First-principles data

Within DFT-PBEsol, Al3N2As in Cm, no. 8 is found to have a volume per atom of 14 Å³/atom.
Within DFT (r2SCAN), BaMgIn3 in I4mm is found to have a volume per atom of 30 Å³/atom.
TlPbGaH6 in P3m1 was studied in hybrid DFT (HSE06), where its volume per atom equals 15 Å³/atom.
Within DFT (r2SCAN), Sc2ZrN2 in R-3m is found to have a volume per atom of 14 Å³/atom.
Within PET-OMAD-S+D3(BJ) (machine-learned potential), ordered CsSnBr0.25Cl2.75 in Pm, no. 6 is found to have a volume per atom of 29 Å³/atom.
Within DFT (r2SCAN), AlN in P42/mnm (-3% uniaxial strain along [110]) is found to have a volume per atom of 11 Å³/atom. Experimentally, unstrained AlN (P63mc) has a volume of 10.43 Å³/atom (diffraction).
Within DFT (LDA), AsSb3Se3Te3 in Pm, no. 6 is found to have a volume per atom of 28 Å³/atom.
Within hybrid DFT (HSE06), hexagonal FeGe in P6/mmm is found to have a volume per atom of 16 Å³/atom. As measured, FeGe (P213) has a volume of 12.89 Å³/atom (diffraction).
CuInSSe in I212121 was studied in DFT (LDA), where its volume per atom equals 22 Å³/atom.
Sr2Ge in Fm-3m (-1% uniaxial strain along [111]) was studied in DFT (r2SCAN), where its volume per atom equals 37 Å³/atom. When unstrained Sr2Ge (Pnma) is measured, the volume is 33.67 Å³/atom (diffraction).
Within DFT (r2SCAN), ordered Ga0.2Al0.8N in Immm, no. 71 (at 3 GPa) is found to have a volume per atom of 8 Å³/atom.
CdIn4P4Se in R3m, no. 160 was studied in vdW-DF-cx, where its volume per atom equals 27 Å³/atom.
Cd2InBi in P4/mmm was studied in hybrid DFT (HSE06), where its volume per atom equals 26 Å³/atom.
NaCd2InSe4 in I-42m, no. 121 was studied in PET-MAD-S 1.6 (machine-learned potential), where its volume per atom equals 30 Å³/atom.
LiLa2AuO2Te2 in P-4m2, no. 115 (ε_biax = -0.75% in the (001) plane) was studied in DFT (r2SCAN), where its volume per atom equals 22 Å³/atom.
PbO2 in C2/m (at 6 GPa) was studied in hybrid DFT (HSE06), where its volume per atom equals 12 Å³/atom. As measured, PbO2 (P42/mnm) at ambient pressure has a volume of 13.88 Å³/atom (diffraction).
Within DFT-PBEsol, ordered AlP0.6As0.2Sb0.2 in R3m, no. 160 is found to have a volume per atom of 22 Å³/atom.
In3Al2N2P3 in R3m, no. 160 was studied in hybrid DFT (HSE06), where its volume per atom equals 19 Å³/atom.
Ca3SiS in Imma, no. 74 was studied in hybrid DFT (HSE06), where its volume per atom equals 28 Å³/atom.
Pb2CdSnS4 in R3m, no. 160 was studied in BLYP, where its volume per atom equals 27 Å³/atom.
Within EAM (force field), Zr2PdNi3Al2 in P3m1, no. 156 is found to have a volume per atom of 16 Å³/atom.
yttrium oxyiodide in R-3m, no. 166 was studied in r²SCAN+rVV10, where its volume per atom equals 23 Å³/atom.
η-AuSn4 in Ccce, no. 68 was studied in DFT (LDA), where its volume per atom equals 25 Å³/atom. As measured, AuSn4 (Aea2) has a volume of 24.84 Å³/atom (diffraction).
Within MACE-MPA-0+D3(BJ) (machine-learned potential), CsPdO6Cl in P312, no. 149 is found to have a volume per atom of 16 Å³/atom.